Computed values

Task: estimate the WC result for rhombohedral Ru3Te2 [R32] (remark: doubtful: it includes the strain energy of another functional's geometry).
Answer: formation energy 0.35 eV/atom

Q: What does vdW-DF-cx give for tetragonal ScPb2TaO6 [P4/mmm] (under an applied pressure of 8 GPa) (remark: doubtful)?
A: The mean electron effective mass is 0.42 m_e.

Q: What does DFT (PBEsol) give for orthorhombic Ti3CoPd2Ge3 [Amm2] (-0.5% isotropic strain within the (001) plane)?
A: The volume is 14.5 Å³/atom.

Task: estimate the AM05 result for monoclinic NaRuO3 [P21/m].
Answer: calculated band gap 0.00 eV

Q: What does GLLB-SC give for tetragonal SbH4Br [P4/nmm]?
A: The hole mass (harmonic mean over directions) is 1.116 m_e.

Task: estimate the GW (G0W0@r2SCAN) result for rhombohedral ZnIn2GeO6 [R3].
Answer: calculated band gap 3.33 eV

Q: What does r2SCAN meta-GGA give for monoclinic KTlGe2H6 [Pm]?
A: The volume is 17.1 Å³/atom.

Task: estimate the PET-OMat-S (machine-learned potential) result for Ti4RuCo4Ni [P4/mmm] (+1.5% biaxial strain in the (001) plane).
Answer: volume 13.2 Å³/atom

Task: estimate the r2SCAN meta-GGA result for tetragonal Tl2VSCl5 [I4mm].
Answer: formation energy -1.17 eV/atom

Task: estimate the rVV10 result for trigonal TiHfTaSe6 [P3m1].
Answer: bulk modulus 39 GPa

Q: What does DFT (PBEsol) give for Mn3CuAl4 [Pmmm] (-1.2% biaxial strain in the (001) plane)?
A: The calculated band gap is 0.00 eV.

Q: What does r2SCAN meta-GGA give for triclinic ordered CdPb2Se1.5S1.5 [P1]?
A: The density is 7.310 g/cm³, the mean distance to the nearest neighbour is 2.790 Å, the lattice constant a is 6.105 Å, the lattice constant b is 7.191 Å, the lattice constant c is 8.346 Å and the mean distance from the Pb site to its 4 nearest neighbours is 2.964 Å.

Task: estimate the r2SCAN meta-GGA result for monoclinic La4GeAsTe2 [P2/m].
Answer: calculated band gap 0.00 eV

Q: What does TM give for cubic Ti2Ni6B [Fm-3m]?
A: The formation energy is -0.34 eV/atom.

Task: estimate the DFT (PBEsol) result for orthorhombic ordered PtSi0.5Sn0.5 [Fdd2].
Answer: lowest optical phonon at the zone centre (negative if imaginary) 19.10 cm⁻¹

Q: What does r2SCAN meta-GGA give for cubic Ba2ZnSeO6 [Fm-3m] (uniaxially strained by -1.2% along [001])?
A: The energy relative to the unstrained cell is 0.353 meV/atom and the uniaxial stress, positive in tension is -0.783 GPa.

Q: What does MACE-MPA-0 (machine-learned potential) give for monoclinic Na2PdO3 [C2/m]?
A: The bulk modulus is 87 GPa.

Q: What does MVS give for Ar [R-3m]?
A: The calculated smallest direct gap is 10.37 eV.
When Ar (Fm-3m) is measured, the optical gap is 12.06 eV (n=1 exciton in vacuum-ultraviolet absorption).

Q: What does r2SCAN+D3(BJ) give for monoclinic C18H10S2 [P21/c] (remark: without LO-TO splitting)?
A: The highest zone-center phonon frequency is 3203 cm-1.

Task: estimate the r2SCAN meta-GGA result for trigonal BaHfN2O8 [P-3m1].
Answer: volume 13.3 Å³/atom

Task: estimate the r2SCAN meta-GGA result for tetragonal Sr4Si3O10 [I4/mmm].
Answer: formation energy -3.06 eV/atom

Q: What does MACE-MPA-0 (machine-learned potential) give for orthorhombic Co2Ni3Si10 [Immm] (-1.2% isotropic strain within the (001) plane)?
A: The volume is 13.1 Å³/atom.

Q: What does r2SCAN+rVV10 give for C24H18N6 [P-1] (at 1 GPa)?
A: The volume is 8.9 Å³/atom.
As measured, C24H18N6 (P-1) at ambient pressure has a volume of 10.20 Å³/atom (298 K, diffraction).

Task: estimate the HSE06 hybrid DFT result for monoclinic TiVRh [P2/c] (under an applied pressure of 5 GPa).
Answer: volume 13.9 Å³/atom

Task: estimate the r2SCAN+D3(BJ) result for C14H12Cl6Si2 [P-1] (+0.5% biaxial strain in the (001) plane) (remark: doubtful).
Answer: mean electron effective mass 2.48 m_e

Task: estimate the optB88-vdW result for HfSnSe4 [P-3m1] (-1% biaxial strain in the (0001) plane).
Answer: energy relative to the unstrained cell 2.178 meV/atom and mean in-plane stress, positive in tension -1.323 GPa

Q: What does r2SCAN+SOC give for bcc elemental antimony (under an applied pressure of 2 GPa)?
A: The volume is 26.1 Å³/atom.
When Sb (R-3m) at ambient pressure is measured, the volume is 30.21 Å³/atom (299 K, diffraction).

Task: estimate the r2SCAN meta-GGA result for tetragonal Fe6GaTl [P4/mmm] (-0.75% isotropic strain within the (001) plane).
Answer: density of states within about 0.2 eV of the Fermi level 0.534 states/eV per atom, spin polarisation near the Fermi level -34.91 %, largest spin moment on one atom 2.711 μB, orbital moment of the most magnetic element 0.060 μB, energy relative to the unstrained cell 0.626 meV/atom and mean in-plane stress, positive in tension -1.102 GPa

Q: What does DD-RSH-CAM give for orthorhombic ordered Cd0.75Mg0.25S0.5Te0.5 [Pmm2] (+0.8% isotropic strain within the (100) plane)?
A: The calculated smallest direct gap is 1.886 eV.

Q: What does mBEEF give for tetragonal Be4ZnSe5 [I-4m2]?
A: The mean electron effective mass is 0.42 m_e.

Task: estimate the rSCAN result for hexagonal Ag3C [P6322] (constrained to the Pd3C lattice).
Answer: calculated band gap 0.00 eV

Q: What does PBEsol+DMFT give for beta-manganese monoboride (+1.5% isotropic strain within the (010) plane)?
A: The largest lasting moment of a d shell in the paramagnet is 1.318 μB, the largest instantaneous moment of a d shell is 2.291 μB and the mass enhancement of the quasiparticles is 3.040.